compound  space group  method  volume [Å³/atom]  measured
Ca2Ag4InSn3  P-4m2  r2SCAN  24.1  -
PrMo₂SbO₉  C2/c  r2SCAN  16.8  -
InAlSe₂  C2/m  r2SCAN+rVV10  28.4  -
Li₂AuGe  F-43m  r2SCAN  14.7  volume 14.68 Å³/atom (diffraction)
CFC-13  Cmc2₁  r2SCAN+rVV10  15.2  -
Ti3VZn2  Cmmm  r2SCAN  15.6  -
C22H28Ag2N4O10S2  P-1  r2SCAN+rVV10  9.7  -
Fe₄NiIr₂  C2/c  r2SCAN  12.6  -
AuZn  P2₁3  r2SCAN  15.9  AuZn (Pm-3m): volume 16.23 Å³/atom (diffraction)
lanthanum chloromolybdate  P2₁/c  r2SCAN  16.1  -
CaNi₄Ga₆  P-6m2  r2SCAN  14.7  -
thallium hexachloroosmate  C2/m  r2SCAN+rVV10  25.3  -
Ca₂Ni₅Sb₃  Cmc2₁  r2SCAN  17.9  -
LaPt₃Au₉  C2/m  r2SCAN  18.8  -
TlHgV₂Br₈  P1  r2SCAN+U+rVV10  32.8  -
YB  Cmcm  r2SCAN+rVV10  18.3  -
PuCl3  R-3  r2SCAN+rVV10  32.0  PuCl3 (P63/m): volume 24.99 Å³/atom (diffraction)
pyrochlore calcium pyroantimonate  -  r2SCAN  12.6  volume 12.27 Å³/atom (diffraction)
Am₃O₄Br  Cmcm  r2SCAN  18.9  -
Ag2Ni2F7  Fd-3m  r2SCAN+U  12.4  -
Sn₂AsTe  R-3m  r2SCAN+rVV10  27.1  -
Sn4AsTe7  P-3m1  r2SCAN+rVV10  31.0  -
Ag₅TeO₅  C2/m  r2SCAN  14.9  -
BaAgCmTe₃  Cmcm  r2SCAN+rVV10  32.7  -
Sr₆Ag₁₆N  Im-3m  r2SCAN  22.0  -
Rb2CuF4  Cmce  r2SCAN  17.1  -
CaNi2P4  Fddd  r2SCAN  16.1  -
KTl₂Pa₃S₈  R3m  r2SCAN+rVV10  31.3  -
NaSr₂AcTe₄  P2/m  r2SCAN+rVV10  36.7  -
YMn10Fe2  C2221  r2SCAN  15.1  -
Ta2Nb10RuAu3  Pmmm  r2SCAN  17.6  -
CaCuSi  Imm2  r2SCAN  18.2  -